Simulation summary

Q: What does DFT-LDA give for In4N3As in Pmm2 (at 5 GPa)?
A: The calculated VBM–CBM gap is 0.00 eV.

Q: What does DFT (PBEsol) give for Co3PdSi8 in R-3m, #166 (at 7.5 GPa)?
A: The calculated VBM–CBM gap is 0.00 eV.

Task: estimate the HSE06 hybrid DFT result for a 2D sheet of GaCuSeTe.
Answer: calculated VBM–CBM gap 0.00 eV

Q: What does PBE0 give for TaBiPb2O6 in Pmm2, #25?
A: The calculated VBM–CBM gap is 2.94 eV.

Task: estimate the DFT (PBE) result for AlGaY2N4 in P2/m, #10 (on the lattice of Y2ScAlN4).
Answer: calculated VBM–CBM gap 1.17 eV

Q: What does r2SCAN meta-GGA give for Pb7SnS4Se4 in Cmmm (-1.5% biaxial strain in the (100) plane)?
A: The calculated VBM–CBM gap is 0.00 eV.

Q: What does DFT (PBEsol) give for TaPb2LaO6 in R3, #146 (R3 order with 59% unlike pairs)?
A: The calculated VBM–CBM gap is 2.19 eV.

Task: estimate the r2SCAN meta-GGA result for PtNi3Ge4 in Pmc21 (+4.5% uniaxial strain along [100]).
Answer: calculated VBM–CBM gap 0.00 eV

Q: What does PW91 give for ordered Sn0.25Si0.75S2 in C2, #5 (+3.6% shear strain between [010] and [001])?
A: The calculated VBM–CBM gap is 2.22 eV.

Q: What does HSE06@PBE give for ordered MoS0.5Se1.5 in P-6m2, #187 (-1.5% biaxial strain in the (0001) plane, other dimensions held)?
A: The calculated VBM–CBM gap is 0.84 eV.

Task: estimate the DFT-LDA result for cubic perovskite TiSrO3 (-1.5% uniaxial strain along [001]).
Answer: calculated VBM–CBM gap 1.80 eV
In experiments on unstrained TiSrO3 (Pm-3m), the band gap is 3.2 eV (298 K).

Q: What does WC give for Sn5PbBa4O15 in P4/mmm, #123?
A: The calculated VBM–CBM gap is 0.26 eV.

Task: estimate the DFT (PBEsol) result for Sc3GaO6 in R3, #146 (+1% biaxial strain in the (0001) plane, other dimensions held).
Answer: calculated VBM–CBM gap 4.17 eV

Q: What does DFT (PBEsol) give for Zr2Mg4SiGeN8 in P1, #1?
A: The calculated VBM–CBM gap is 2.64 eV.

Task: estimate the DFT (PBEsol) result for Hf2N2O in Cmcm, #63 (on the lattice of Ti2N2O).
Answer: calculated VBM–CBM gap 0.76 eV

Task: estimate the HSEsol result for TiSnPb2O6 in P4/mmm, #123.
Answer: calculated VBM–CBM gap 3.04 eV

Q: What does DFT-LDA give for GaInO3 in R3c (on the lattice of ScInO3)?
A: The calculated VBM–CBM gap is 1.06 eV.
As measured, unstrained GaInO3 (β-Ga2O3 type, C2/m) has a band gap of 3.3 eV (approximate).

Task: estimate the r2SCAN+rVV10 result for Li3Pd in Pm-3m, #221.
Answer: calculated VBM–CBM gap 0.00 eV

Task: estimate the HSE06@PBE result for AlGaO3 in R3c (+1% uniaxial strain along [0001], other dimensions held).
Answer: calculated VBM–CBM gap 5.58 eV
When AlGaO3 (alloy, R-3c) is measured, the band gap is 6.45 eV (film, XPS energy-loss onset).

Q: What does HSE06@PBE give for HfSi7C8 in P3m1, #156?
A: The calculated VBM–CBM gap is 1.77 eV.

Task: estimate the revTPSS result for Al2In4As5Sb in Cm, #8.
Answer: calculated VBM–CBM gap 0.00 eV

Q: What does DFT (PBEsol) give for cubic AlN in F-43m, #216?
A: The calculated VBM–CBM gap is 3.19 eV.
Experimentally, it has a band gap of 5.34 eV (zinc blende, indirect).

Task: estimate the AM05 result for ordered SnS1.75Se0.25 in R3m, #160.
Answer: calculated VBM–CBM gap 0.95 eV

Task: estimate the DFT (PBEsol) result for ordered Cd0.75Zn0.25Se in Pm, #6 (+1.6% uniaxial strain along [100]).
Answer: calculated VBM–CBM gap 0.52 eV

Q: What does DFT-LDA give for NaInO in P-42m, #111 (on the lattice of InAgO)?
A: The calculated VBM–CBM gap is 0.00 eV.

Task: estimate the HSE06@PBE result for MgTeO in R3.
Answer: calculated VBM–CBM gap 0.81 eV

Q: What does DFT-LDA give for BiCo5O12 in C2/m, #12?
A: The calculated VBM–CBM gap is 0.00 eV.

Task: estimate the SCAN result for cubic PbTiO3 in Pm-3m (started as Pmmm).
Answer: calculated VBM–CBM gap 2.01 eV

Task: estimate the LAK result for SnZr2CGe2 in I-4m2 (-4.5% biaxial strain in the (001) plane, other dimensions held).
Answer: calculated VBM–CBM gap 0.00 eV

Task: estimate the DFT (PBE) result for ordered In0.8Al0.2P in Cm, #8.
Answer: calculated VBM–CBM gap 1.07 eV
When In0.8Al0.2P (P63mc) is measured, the band gap is 1.8 eV (nanostructure, 300 K, broad cathodoluminescence peak assigned to the shell).

Q: What does HSE06@PBE give for Ge4SSeTe2 in Pm, #6?
A: The calculated VBM–CBM gap is 0.93 eV.

Task: estimate the LDA (VWN) result for Ge2Ga2O5 in P-3m1, #164.
Answer: calculated VBM–CBM gap 0.68 eV